Computed values

With HSE06, we obtain for GeSiO4 (I-4) a mean atomic volume of 16 Å³/atom.
Calculations on tetragonal H₂RhTi₂ (I4/mmm) with r2SCAN yield a mean atomic volume of 10 Å³/atom.
With r2SCAN+rVV10, we obtain for cubic BeLiP (F4̄3m) a mean atomic volume of 13 Å³/atom. In experiments on BeLiP (P4/nmm), the volume is 13.15 Å³/atom (diffraction).
Calculations on ScO(OH) (Cmc21) with r2SCAN+D4 yield a mean atomic volume of 10 Å³/atom.
Calculations on rhombohedral H₅La₂ (R3̄m) with r2SCAN+rVV10 yield a mean atomic volume of 13 Å³/atom.
Calculations on Ca2GeH2 (I4/mmm) with r2SCAN+rVV10 yield a mean atomic volume of 17 Å³/atom.
Calculations on tetragonal strontium zinc tungstate (Sr₂ZnWO₆) (I4/m) with r2SCAN yield a mean atomic volume of 12 Å³/atom. In the lab, Sr2ZnWO6 (Fm-3m) shows a volume of 12.59 Å³/atom (diffraction).
With PBE, we obtain for tetragonal Cu₃Ru₅Ti₆ (P4/mmm) a mean atomic volume of 14 Å³/atom.
Calculations on NaCu4P2 (P42/mnm) with r2SCAN yield a mean atomic volume of 14 Å³/atom.
With r2SCAN, we obtain for Ca2PdB2N2 (Immm) a mean atomic volume of 14 Å³/atom.
With r2SCAN, we obtain for orthorhombic S₂Se₂SnSr₃ (Fmm2) a mean atomic volume of 29 Å³/atom.
With r2SCAN+rVV10, we obtain for orthorhombic F₄MgPb (Cmc2₁) a mean atomic volume of 13 Å³/atom.
With r2SCAN+D4, we obtain for chalcopyrite ZnSiAs2 (I-42d) a mean atomic volume of 21 Å³/atom.
Calculations on monoclinic LiS₂Sb (C2/c) with HSE06 yield a mean atomic volume of 21 Å³/atom.
With PBEsol, we obtain for dolomite-type B₂BaO₆Sn a mean atomic volume of 13 Å³/atom.
With r2SCAN+rVV10, we obtain for HgP2Br2 (P21) a mean atomic volume of 28 Å³/atom.
Calculations on hexagonal HgPb₃Pt₂ (P6̄m2) with PBE yield a mean atomic volume of 26 Å³/atom.
Calculations on Ba3Au (Immm) with r2SCAN yield a mean atomic volume of 55 Å³/atom.
With r2SCAN, we obtain for rhombohedral In₂Pd₃S₂ (R3̄m) a mean atomic volume of 19 Å³/atom.
With optB86b-vdW, we obtain for BaRh2P2 (I4/mmm) a mean atomic volume of 20 Å³/atom.
With r2SCAN, we obtain for K3TaSe4 (I-43m) a mean atomic volume of 33 Å³/atom.
Calculations on tetragonal As₂Cu₂Sr (P4/nmm) with r2SCAN yield a mean atomic volume of 19 Å³/atom.
With r2SCAN, we obtain for cubic BePtSi (F4̄3m) a mean atomic volume of 14 Å³/atom.
Calculations on orthorhombic BrFSn (Cmcm) with optB86b-vdW yield a mean atomic volume of 25 Å³/atom.